In the lab, KAgSe (P4/nmm) shows a volume of 25.84 Å³/atom (diffraction). Within r2SCAN+rVV10, KAgSe [P4/nmm, no. 129] is found to have a volume of 25.4 A^3/atom. Within r2SCAN, AgCu₂TaTe₂S₂ [P2, no. 3] is found to have a net magnetization of 0.00 μB per atom. Within r2SCAN with the RPA's correction, CsCl-type ScPd is found to have a mean energy of a vacancy set including the random-phase approximation correction of 1.42 eV. Within r2SCAN, the (10-11) surface of CaY7Ag2Si6As4 [R3m] is found to have an E_surf of 1.17 J m⁻². Mo₈Si₁₅As [P4mm, no. 99] was studied in a learned potential, harmonic, on a structure that the potential relaxed and DFT didn't, where its MLIP-predicted lowest ω_opt(Γ) (< 0 if imaginary) equals 166 1/cm, its maximum phonon frequency at Γ from a machine-learned interatomic potential (no NAC) equals 447 1/cm, its lowest phonon frequency at cell-doubling wavevectors from a machine-learning potential (negative if imaginary) equals 107 1/cm, its frequency of the most unstable phonon mode with a machine-learned interatomic potential (negative, or 0 if all modes are stable) equals 0 1/cm, its highest phonon wavenumber calculated with a machine-learning force field equals 447 1/cm and its average vibrational frequency calculated with a machine-learned force field equals 282 1/cm. Within HSE06, Sc3GaO6 [R-3] is found to have a calculated smallest direct gap of 6.38 eV, a crystallographic density Dx of 4.40 g/cm3 and a formation energy with respect to competing phases of 13 meV per atom. Within r2SCAN, Nb₁₂InSi₄C₆Bi [P6̄, no. 174] is found to have a compression modulus of 191 GPa. The (1-20) surface of Na4Fe5O10 [P-1] was studied in r2SCAN+U+rVV10, where its E_surf equals 0.80 J m⁻². The (101) surface of Be15Tl2Ge15P32 [P-4] was studied in r2SCAN, where its E_surf equals 1.03 J m⁻². Within r2SCAN+rVV10, K₂Sc₆Te₉ [P3̄1m, no. 162] is found to have a crystallographic density Dx of 4.72 g/cm3, a formation energy with respect to competing phases of 39 meV per atom, a cohesive energy Ec of 4.35 eV/atom and a N(EF) of 0.34 per eV per atom. CaTa₂O₆ [P3̄1m, no. 162] was studied in r2SCAN, where its G equals 55 GPa and its modulus of elasticity in tension equals 143 GPa. Within r2SCAN, MnCo₄Ge₆ [I4̄2m, no. 121] is found to have a ΔEf of -0.07 eV/atom. The (11-22) surface of LuPtAs [P-6m2] was studied in r2SCAN, where its vacuum work function equals 4.19 eV. PtTe [R3̄m, no. 166] was studied in rev-vdW-DF2, where its ΔEf equals -0.32 eV/atom. In₂HfO₅ [Pnma, no. 62] was studied in the study of doping limits (r2SCAN, against HSE06's band edges), where its EC − EF at the n-type doping limit equals -0.51 eV and its p-type Fermi-level pinning energy above the valence-band maximum equals 2.17 eV. GdHfTaO6 [Pna21] was studied in HSE06 (remark: the magnetic order is undecided), where its net magnetization equals 0.00 μB per atom. Within r2SCAN+rVV10, Sr₃BiAs₃ [P2₁3, no. 198] is found to have a net magnetization of 0.00 μB per atom. CuMg30GaV16O72 [P3] was studied in HSE06, where its calculated band gap with SOC equals 1.82 eV. Sr₂MgCdAs₂Se [P6₃mc, no. 186] was studied in r2SCAN, where its crystallographic density Dx equals 4.72 g/cm3, its formation energy with respect to competing phases equals 29 meV per atom and its cohesive energy Ec equals 3.44 eV/atom. Sr5CuIr4O18 [P1] was studied in r2SCAN, where its largest local moment equals 0.94 Bohr magnetons and its net magnetization equals 0.00 T. BaW₂O₇ [P3̄, no. 147] was studied in r2SCAN+rVV10, where its compression modulus equals 84 GPa. Within LDA, ordered ScAs₀.₅P₀.₅ [R3̄m, no. 166] is found to have a volume of 18.4 A^3/atom. Ti₂IrAu₂ [I4/mmm, no. 139] was studied in r2SCAN, where its volume equals 16.2 A^3/atom. Within RPBE, the (0001) ScGa₃Al₂ surface [P3̄m1, no. 164] is found to have a DFT (RPBE) adsorption energy for H* of 0.15 eV, a ΔE_ads(CO) at the RPBE level of -0.76 eV and a RPBE adsorption energy difference ΔE_H − ΔE_CO of 0.92 eV. Within r2SCAN+rVV10, HgBe₇Te₈ [R3m, no. 160] is found to have a net magnetization of 0.00 μB per atom. A Ni substitutional on Cu in K₄Cu₂Te₂S [C2/c, no. 15] was studied in the study of a defect (r2SCAN, along one configuration coordinate), where its acceptor-related photoluminescence bandwidth (room temperature) equals 0.35 eV. the (110) Ca₂Bi₂O₇ surface [C2/c, no. 15] was studied in r2SCAN (remark: may be polar), where its E_surf equals 1.02 J m⁻². TaNi [Pmma, no. 51] was studied in r2SCAN, where its ΔEf equals -0.14 eV/atom. Within r2SCAN+rVV10, RbGeI₂Cl [Cm, no. 8] is found to have a G of 8 GPa and a modulus of elasticity in tension of 20 GPa. Within r2SCAN+rVV10, the (001) BaLaSbS₂ surface [P4/nmm, no. 129] is found to have an E_surf of 0.35 J m⁻². orthorhombic LaTaO₄ was studied in r2SCAN (remark: no self-trapped carrier was found), where its electron self-trapping energy equals 0.00 eV. Within r2SCAN, V2Ni3Si [P63/mmc] is found to have a largest local moment of 1.28 Bohr magnetons, a net magnetization of 0.64 T, an abs((N_↑ − N_↓)/(N_↑ + N_↓)) at EF of 2 % and an E(lowest non-FM order) − E(FM) of 9.9 meV per magnetic atom.